First-principles data

## rhombohedral LiHNb2O6 in R3, at 6 GPa
DFT-PBEsol results
hole mass (harmonic mean over directions): 1.628 m_e

## NbS2, ultrathin sheet, in-plane strain: +3%, biaxial
DFT-PBEsol results
density of states within about 0.2 eV of the Fermi level: 0.658 states/eV per atom
energy relative to the unstrained cell: 18.99 meV/atom
mean in-plane stress, positive in tension: 3.147 N/m

## trigonal Ga3B3N5As in P3m1
r2SCAN+rVV10 results
volume: 10.1 Å³/atom

## PdPtGe in Amm2, +1.8% shear strain between [010] and [001]
PET-MAD-S 1.6 (machine-learned potential) results
energy relative to the unstrained cell: 0.292 meV/atom
shear stress: 0.360 GPa

## triclinic Hf3ZrTi2N6 in P-1
DFT-PBEsol results
remark: doubtful: it relaxed to a cell whose proportions differ from the given one's by over 8%
bulk modulus: 276 GPa

## Ba4HfZr3O12 in Im-3m
MACE-MPA-0 (machine-learned potential) results
shear modulus (Hill average): 88.19 GPa
Young's modulus (Hill average): 221.7 GPa
elastic constant C11: 289.6 GPa
elastic constant C12: 83.12 GPa
elastic constant C44: 79.37 GPa

## orthorhombic InSb in Immm, (100) biaxial strain, ε = -1%
DFT-PBE results
computed band gap: 0.00 eV
experiment: unstrained InSb (zincblende, F-43m): band gap 0.18 eV (298 K)

## trigonal In2GaAsSb2 in P3m1, at 1.5 GPa
DFT-PBE results
remark: without LO-TO splitting
highest zone-center phonon: 210 cm-1

## hexagonal WC in P-6m2, +0.5% biaxial strain in the (0001) plane
PET-OMat-S (machine-learned potential) results
lowest optical phonon at the zone centre (negative if imaginary): 559.5 cm⁻¹

## α-GaN
PET-OMAD-S (machine-learned potential) results
elastic constant C44: 87.40 GPa
Poisson's ratio (Hill average): 0.264
Vickers hardness (empirical estimate): 15.45 GPa
longitudinal speed of sound in a polycrystal: 7.223 km/s
transverse speed of sound in a polycrystal: 4.093 km/s
elastic Debye temperature: 602.4 K
experiment: C44 105 GPa (298 K), Poisson's ratio 0.255 (isotropic average of measured elastic constants), Knoop hardness 10.8 GPa (wurtzite, 300 K), longitudinal speed of sound 8 km/s (wurtzite), transverse speed of sound 4.444 km/s (single crystal, average of measured single-crystal elastic constants), Debye temperature 600 K (298 K)

## tetragonal Pt2Cu3Al5 in P4/mmm
DFT-PBE results
lowest optical phonon at the zone centre (negative if imaginary): 54.65 cm⁻¹

## ZrSnSe4, sheet, +2.4% biaxial strain in its plane
DFT-PBEsol results
density of states within about 0.2 eV of the Fermi level: 0.215 states/eV per atom
energy relative to the unstrained cell: 9.821 meV/atom
mean in-plane stress, positive in tension: 1.522 N/m

## monoclinic PdNi3Sn2Si2 in Pm, (001) biaxial strain, ε = -0.5%
DFT-PBEsol results
lattice constant a: 5.245 Å
lattice constant b: 3.609 Å
lattice constant c: 6.338 Å
density: 7.974 g/cm³
mean distance to the nearest neighbour: 2.359 Å
shortest distance from Si to its first shell of neighbours: 2.252 Å

## trigonal ordered GaSe0.5S0.5 in P3m1, +1% [11-20] uniaxial strain
PET-OMat-S+D3(BJ) (machine-learned potential) results
energy relative to the unstrained cell: 0.652 meV/atom
uniaxial stress, positive in tension: 0.914 GPa

## orthorhombic In3P2As in Pmm2, (001) biaxial strain, ε = +2%
DFT-r2SCAN results
longest distance from As to its first shell of neighbours: 2.648 Å
strain normal to the (001) plane: -2.232 %

## cubic ordered Sr0.5Ca0.5SnO3 in Fm-3m
MACE-MPA-0 (machine-learned potential) results
remark: without LO-TO splitting
highest zone-center phonon: 799 cm-1